| Formula | Symmetry | Case | measured | Method | Volume per atom [Å3/atom] |
|---|---|---|---|---|---|
| Ga5RuO4 | P-1 | - | - | r²SCAN | 12.4 |
| Zr2TaB2 | P4/mbm | NM calculation | - | r²SCAN | 14.3 |
| LiAl(SO3)2·10H2O | P1 | - | - | r2SCAN+rVV10 | 7.8 |
| Yb2MoN4 | P2_1/c | - | - | r²SCAN | 13.5 |
| PdTiO4 | Cmmm | - | - | r2SCANh | 10.4 |
| trimanganese silicide | I4mm | - | Mn3Si (Fm-3m): volume 11.67 Å³/atom (diffraction) | r²SCAN | 12.6 |
| YCuNiS4 | Cm | - | - | r2SCAN+rVV10 | 18.2 |
| Ba3Ni3As4 | C2/m | NM calculation | - | r²SCAN | 24.6 |
| platinum carbide | P-1 | - | - | r2SCAN+rVV10 | 12.0 |
| ZrMo2O5 | P1 | - | - | r²SCAN | 12.0 |
| Cu3Co9O16 | P-4m2 | - | - | r2SCAN+U | 9.3 |
| Zn3Te2Se | Cc | - | - | r2SCAN+rVV10 | 26.1 |
| manganese(II) nitrate | Pa-3 | - | volume 11.85 Å³/atom (diffraction) | r2SCAN+U | 12.5 |
| Ba3AlWN5 | P21/c | - | - | r²SCAN | 18.2 |
| Zr2MoN3 | P-62m | - | - | r²SCAN | 12.3 |
| LuMn4Si3 | Cmcm | - | - | r²SCAN | 13.9 |
| Ti2Ni2In | P4/mbm | - | - | r²SCAN | 14.7 |
| Fe21Ti9O40 | P1 | - | - | r2SCAN+U | 11.1 |
| NbPt3Si | P4/nmm | - | - | r²SCAN | 15.7 |
| TlAgS2 | P-1 | NM calculation | - | r²SCAN | 25.8 |
| FeCoSb | F-43m | - | - | r²SCAN | 16.1 |
| HgSc2SiO6 | P-1 | - | - | r2SCAN+rVV10 | 11.9 |
| Mn4Rh2GaSi | P-4m2 | - | - | r²SCAN | 13.4 |
| aluminium telluride | P2_1/c | - | - | r2SCAN+rVV10 | 33.3 |
| germanium(IV) sulfide | P-42c | - | GeS2 (I-42d): volume 22.88 Å³/atom (diffraction) | HSE06 | 48.8 |
| Rh2Sn6Ge | P-3m1 | NM calculation | - | r²SCAN | 24.1 |
| CaHfGe2 | P2_1/m | - | - | r²SCAN | 21.6 |
| NbBe12 | I4/mmm | - | - | r²SCAN | 8.7 |
| TaMoMn2Fe2Al2 | R-3m | - | - | r²SCAN | 13.5 |
| Ga5TiO4 | P-1 | - | - | r²SCAN | 15.2 |
| Cu5FeRh6O13 | Pmn2_1 | - | - | r2SCAN+U | 11.7 |
| Ba3Zn3N4 | I-43m | - | - | r²SCAN | 18.3 |